Simulation summary

BiSbTe3 (P3m1), uniaxially strained by +4.5% along [11-20] by r²SCAN+D3(BJ) -> V/N 34.2 Å³ per atom
MgZnO2 (R-3m) by DFT (PBEsol) (remark: without LO-TO splitting) -> highest Γ-point phonon frequency 535 1/cm
CrWO4 (Immm) by DFT (PBE) -> lattice parameter a 5.785 angstrom, b lattice parameter 6.553 angstrom, c 6.794 angstrom, ρ 7.734 g/cm³, mean nearest-neighbour distance 1.950 angstrom, shortest O–X distance (X in the first shell) 1.919 angstrom
Ge2ScGaTe5 (P3m1) by DFT-LDA -> heat of formation -0.42 eV atom⁻¹
Bi2Te3 (R-3m) by PET-OMat-S+D3(BJ) (machine-learned potential) -> K0 41 GPa; vs observed: bulk modulus = 28.1 GPa (powder, equation-of-state fit below 3.2 GPa)
CaPb5SnGeO2 (Amm2) by HSE03 -> computed Eg 0.00 eV
IrCoGeSi (Pmm2) by WC -> net magnetic moment μ 0.15 μB per atom
D022-TiGa3 (I4/mmm) by DFT (PBE) -> average DOS within approximately ±0.2 eV of the Fermi level 0.355 states/eV per atom, ⟨vF⟩ 5.553 10⁵ m/s
Zr2CN (P4/mmm), uniaxially strained by +2.25% along [100] by vdW-DF-cx -> V/N 12.5 Å³ per atom
Sn3ZnO4 (P4/mmm) by MACE-MPA-0 (machine-learned potential) -> heat of formation -1.11 eV atom⁻¹
B1 PbSe, under biaxial strain of -0.8% in the (001) plane by r2SCAN meta-GGA (remark: without LO-TO splitting) -> highest Γ-point phonon frequency 46 1/cm; vs observed: unstrained PbSe (Fm-3m): zone-centre TO phonon = 44 cm⁻¹ (300 K)
ordered Ta0.625Nb0.375C (R3m) by DFT (PBE) -> heat of formation -0.64 eV atom⁻¹